Simulation summary

| compound | symmetry | case | measured | functional | remark | result |
|---|---|---|---|---|---|---|
| rhombohedral graphite (C) | No. 166 | under 4.5 GPa pressure | C (R-3m) at ambient pressure: volume = 8.74 Å³/atom (diffraction) | rev-vdW-DF2 | - | average volume per atom 8.0 Å³/atom |
| MgLaY | No. 107 | - | - | DFT (PBEsol) | - | calculated band gap 0.00 eV |
| Al₃P₂As | No. 119 | - | - | Hartree-Fock | - | average volume per atom 21.8 Å³/atom |
| Pb₂Sn₂S₃Se | No. 6 | - | - | DFT (PBEsol) | - | lattice parameter a 7.190 Å; b lattice parameter 4.150 Å; c 7.203 Å; volumetric mass density 6.779 g cm⁻³; mean NN distance 2.868 Å; angle β between the conventional lattice vectors a and c 109.5 degrees |
| TaRuCo | No. 194 | uniaxial strain ε = +3% along [0001] | - | HSE06 hybrid DFT | - | average volume per atom 13.7 Å³/atom |
| Ti2Au | I4/mmm | - | - | HSE06 hybrid DFT | without LO-TO splitting | highest optical phonon frequency at Γ 317 cm-1 |
| Mg₂Ni₃In | No. 166 | - | - | HSE06 hybrid DFT | doubtful: it includes the strain energy of another functional's geometry | heat of formation -0.13 eV per atom |
| MgSnS2 | P3m1 | - | - | revM06 | - | calculated band gap 3.47 eV |
| LiBeAs | No. 186 | - | - | DFT (PBEsol) | - | harmonic mean of the directional hole effective masses 0.228 m_e; shear modulus (VRH average) 63.27 GPa; Hill-averaged Young's modulus 147.6 GPa; elastic stiffness constant C11 165.4 GPa; elastic stiffness constant C12 45.03 GPa |
| Zr₂NbIn | No. 123 | - | - | HSE06 hybrid DFT | doubtful: it includes the strain energy of another functional's geometry | heat of formation -0.20 eV per atom |
| Ga₅P₂As₃ | No. 119 | - | - | DFT (PBEsol) | - | average volume per atom 21.6 Å³/atom |
| BaSiCl4F2 | I4/mmm | - | - | rSCAN | doubtful: it includes the strain energy of another functional's geometry | BaSiF₆–BaSiCl₆ mixing energy (Fm3̄m endmembers as reference) -14.21 meV/atom |
| YPtAg | Cmcm | - | - | r2SCAN meta-GGA | - | lattice parameter a 4.533 Å; b lattice parameter 9.628 Å; c 5.610 Å; volumetric mass density 10.63 g cm⁻³; mean NN distance 2.865 Å |
| Au2AgCuIn2 | C2 | - | - | r2SCAN-L | doubtful: it includes the strain energy of another functional's geometry | heat of formation -0.05 eV per atom |
| CuNbAl2 | P4/mmm | - | - | DFT (PBEsol) | - | average volume per atom 14.6 Å³/atom |
| Ag2PbBr4 | C2/m | +1.5% biaxial strain in the (010) plane | - | MACE-MPA-0 (machine-learned potential) | - | softest optical mode frequency at q = 0 (negative if unstable) 20.04 cm-1 |
| LaCuGaAl₂ | No. 44 | - | - | MACE-MPA-0 (machine-learned potential) | - | B0 76 GPa |
| MoPt | No. 51 | -1.6% (010) biaxial strain | - | r2SCAN meta-GGA | - | electronic DOS in a window of about ±0.2 eV centered on the Fermi energy 0.692 states/eV per atom; Fermi velocity averaged over the Fermi surface 3.813 10⁵ m/s; strain energy 15.78 meV/atom; ⟨σ∥⟩ (tension positive) -10.26 GPa |
| CaPb₄S₅ | No. 87 | - | - | PET-OMat-S (machine-learned potential) | - | elastic stiffness constant C44 17.69 GPa; Poisson's ratio (Hill) 0.274; polycrystalline longitudinal sound velocity 3.746 km s⁻¹; polycrystalline transverse sound velocity 2.089 km s⁻¹; θD from elastic constants 232.5 K |
| Rb₂NaRhH₆ | No. 164 | - | - | rev-vdW-DF2 | - | average volume per atom 17.5 Å³/atom |
| LiRbKAs | No. 216 | - | - | WC | - | electronic DOS in a window of about ±0.2 eV centered on the Fermi energy 0.809 states/eV per atom; Fermi velocity averaged over the Fermi surface 0.792 10⁵ m/s |
| InAsSnS | R3m | on the lattice of InSbSnS | - | r2SCAN meta-GGA | - | electronic DOS in a window of about ±0.2 eV centered on the Fermi energy 0.181 states/eV per atom; Fermi velocity averaged over the Fermi surface 4.890 10⁵ m/s |
| BeHg6Te7 | R3m | - | - | DFT (PBEsol) | - | elastic stiffness constant C44 13.73 GPa; Poisson's ratio (Hill) 0.349; polycrystalline longitudinal sound velocity 2.872 km s⁻¹; polycrystalline transverse sound velocity 1.383 km s⁻¹; θD from elastic constants 144.7 K |
| SrNiAuCd | No. 160 | +1.5% (112̄0) biaxial strain | - | DFT (PBEsol) | - | electronic DOS in a window of about ±0.2 eV centered on the Fermi energy 0.479 states/eV per atom; Fermi velocity averaged over the Fermi surface 5.270 10⁵ m/s; strain energy 2.036 meV/atom; ⟨σ∥⟩ (tension positive) 0.997 GPa |